First-principles data

Within DFT (PBEsol), In4AlP4As in R3m (biaxially strained by +2% in the (11-20) plane, cell otherwise fixed) is found to have an E_strain of 9.488 meV per atom and a mean biaxial stress (tension positive) of 2.952 GPa.

CsMnSb in P4/nmm (keeping the RbMnSb lattice) was studied in DD-r2SCANH, where its net magnetic moment μ equals 0.00 Bohr magnetons per atom.

Within DFT (r2SCAN), Ag4AlGa3Se8 in C2 is found to have a heat of formation of -0.59 eV per atom.

Pb5GeO8 in P-1 was studied in PBE0, where its strong-absorption onset (α = 10 μm⁻¹) equals 4.226 eV, its R(589 nm) equals 15.98 %, its refractive index at 589 nm equals 2.332, its imaginary part of the refractive index at 589 nm equals 0.000, its refractive index at 193 nm equals 2.152 and its imaginary part of the refractive index at 193 nm equals 1.586.

CuAuInAlTe4 in I-4 (biaxially strained by +0.8% in the (110) plane) was studied in hybrid DFT (HSE06), where its theoretical energy band gap equals 0.72 eV.

Within hybrid DFT (HSE06), Ba4CuAuSb2 in P4/mmm is found to have a m_e* of 0.18 mₑ.

Within DFT (r2SCAN), Mg4Zn4Se7Te in P3m1 is found to have a V/N of 25.3 Å3/atom.

ScPtAu7 in Imm2 was studied in DFT (r2SCAN), where its Debye temperature from elastic constants equals 132.4 K.

C12H8O4S4 in C2221 (+2.4% biaxial strain in the (001) plane, other dimensions held) was studied in SevenNet-l3i5+D3(BJ) (machine-learned potential), where its E_strain equals 1.817 meV per atom and its mean biaxial stress (tension positive) equals 0.946 GPa.

In3PAs2 in Imm2 was studied in DFT (r2SCAN), where its V/N equals 27.5 Å3/atom.

Within DFT (r2SCAN), Ni4Se in P-421c is found to have an average DOS within approximately ±0.4 eV of the Fermi level of 0.851 states/eV per atom.

HfVW2N2 in Amm2 was studied in DFT (LDA), where its average DOS within approximately ±0.2 eV of the Fermi level equals 0.567 states/eV per atom.

Within DFT (PBEsol), Ti3Pt4 in I4/mmm is found to have an elastic constant C33 of 320.2 GPa, an elastic constant C44 of 87.94 GPa and a polycrystalline Poisson's ratio ν (Hill average) of 0.356.

When Ru (P63/mmc) is measured, the volume is 13.55 Å³/atom (diffraction). Within HSE12s, ruthenium is found to have a V/N of 13.0 Å3/atom.

Within DFT (r2SCAN), AuSO4 in I-4 (remark: doubtful) is found to have a heat of formation of -0.84 eV per atom.

As measured, C10H8N2S2 (P21/c) at ambient pressure has a volume of 10.94 Å³/atom (153 K, diffraction). C10H8N2S2 in P21/c (at 1.5 gigapascals) was studied in rVV10, where its V/N equals 9.7 Å3/atom.

Within PBEsol+SOC, LaAg3Al2 in P6/mmm (remark: doubtful: it includes the strain energy of another functional's geometry) is found to have a heat of formation of -0.30 eV per atom.

Experimentally, ErTi2Ga4 (I4/mmm) has a volume of 17.57 Å³/atom (diffraction). ErTi2Ga4 in I4/mmm was studied in DFT (PBEsol), where its V/N equals 17.1 Å3/atom.

MoCu2 in I4/mmm was studied in DFT (PBEsol), where its average DOS within approximately ±0.2 eV of the Fermi level equals 0.635 states/eV per atom, its average band velocity magnitude at E_F equals 5.332 10⁵ m/s, its Voigt–Reuss–Hill shear modulus equals 70.42 GPa, its Hill Young's modulus E_H equals 189.6 GPa, its polycrystalline Poisson's ratio ν (Hill average) equals 0.346 and its longitudinal acoustic velocity (polycrystalline average) equals 5.538 km s⁻¹.

Within DFT (r2SCAN), Sc2MnAuC in P4/mmm (remark: not the ground state; doubtful) is found to have a net magnetic moment μ of 0.63 Bohr magnetons per atom.

C10H2F4O2Te in P-1 was studied in GAM (remark: doubtful: it includes the strain energy of another functional's geometry), where its heat of formation equals -0.44 eV per atom.

C14H24Si2 in C2/m was studied in r2SCAN+rVV10, where its theoretical energy band gap equals 4.85 eV.

Within HSE12s, Au3VSSe3 in R3m is found to have a theoretical energy band gap of 1.29 eV.

Within DFT (PBEsol), W3CrB4 in Imm2 (+1.5% strain along [100], no Poisson relaxation) is found to have a theoretical energy band gap of 0.00 eV.

Within DFT (r2SCAN), Y2Zn2In in P4/mbm is found to have a volumetric mass density of 6.200 g/cm3, an average nearest-neighbor distance of 2.781 angstrom, a cell length a of 7.180 angstrom, a lattice constant c of 4.399 angstrom and an average nearest-neighbor distance at the 9-coordinate Zn site of 2.951 angstrom.

TaS2 in R-3m (-3% uniaxial strain along [11-20]) was studied in HSE06+D3(BJ), where its theoretical energy band gap equals 0.00 eV.

L12 Fe3Ga in Pm-3m (under uniaxial strain of +1% in the [110] direction) was studied in DFT (PBEsol), where its net magnetic moment μ equals 1.74 Bohr magnetons per atom.

Within HSEsol, Ag4AuSnSb2 in P-4m2 is found to have a theoretical energy band gap of 0.00 eV.

Within PET-OMat-S (machine-learned potential), ScPt5As in P4/mmm is found to have a V/N of 16.6 Å3/atom.

Within DFT (PBEsol), MgYPd in P-62m is found to have an average DOS within approximately ±0.2 eV of the Fermi level of 0.779 states/eV per atom.

Within PET-OMat-S (machine-learned potential), SrMg2Ag4 in I4/mmm (+3% uniaxial strain along [110]) is found to have a V/N of 22.1 Å3/atom.

Within DFT (PBEsol), SrRhNiBiSb in P4/nmm is found to have a V/N of 21.7 Å3/atom.